When Zn5S2Se2Te (space group Imm2, orthorhombic) is calculated with Stillinger-Weber (force field), the frequency of the lowest Γ-point optical mode (negative values denote imaginary frequencies) is 62.33 1/cm.
We ran PBE+D3(BJ) on In3GaSe4 (space group Pm, monoclinic) (remark: doubtful: the gap is so narrow that the bands may be inverted) and found that its hole effective mass (harmonic mean over directions) is 0.110 m_e.
When a two-dimensional crystal of SnGeBi4Te8 (space group Cm, monoclinic) (layer count 1) is calculated with DFT (LDA), the theoretical minimum direct band gap is 0.459 eV.
When the (10-10) surface of HfZr2N3 (space group P-3m1) (5.5 Å film) is calculated with DFT-PBEsol, the mean NN distance is 2.074 Å, the z_max − z_min of the slab's atomic positions is 4.230 Å and the closest atom–atom distance is 2.023 Å.
When the (010) surface of RuWO5 (space group Amm2) (7.8 Å film) is calculated with DFT-PBEsol, the average DOS within approximately ±0.2 eV of the Fermi level is 0.209 states/eV per atom.
We ran DFT-PBEsol on the neutral aluminum self-interstitial (Al_i) in GaAl5Sb6 (space group P3m1, trigonal) (cell size N_atoms = 48) and found that its theoretical widest band gap in the vicinity of the Fermi level is 0.574 eV and its theoretical E_LUMO − E_HOMO is 0.000 eV.
When substitutional tin on the silicon site (SnSi) (site 3 of 5) in Si5C (space group P-6m2, hexagonal) (1 of 30 replaced) is calculated with DFT (LDA), the average DOS within approximately ±0.4 eV of the Fermi level is 0.161 states/eV per atom.
When LiSr2Ge3(010) (space group Pnnm, orthorhombic) (5.9 Å thick film) is calculated with DFT-PBE, the E_vac − EF is 2.0 eV.
We ran PBE+D3 on a neutral selenium vacancy defect (VSe) in Cd2HgS2Se (space group P3m1, trigonal) (+1.6% biaxial epitaxial strain on (0001) (ordered-phase indexing), 24-atom simulation cell, elemental phases as reference) (remark: doubtful: it includes the strain energy of another functional's geometry) and found that its defect formation enthalpy ΔHf is 1.6 eV.
When As substituting for S (next to 3 Mo) in TiMoS4 (space group P-6m2) (1 in 16) is calculated with MACE-MPA-0 (machine-learned potential) (remark: doubtful: it includes the strain energy of another functional's geometry), the energy of substitution is 1.3 eV.
We ran PBE+D3 on KCl(001) (9.4 Å thick film) and found that its ionisation energy is 6.2 eV. In experiments on KCl (Fm-3m), the ionisation energy is 8.6 eV (slow-electron absorption).
We ran PET-OMat-S (machine-learned potential) on γ-MoNi3(100) (4.1 Å thick film) and found that its surface formation energy is 2.3 J/m².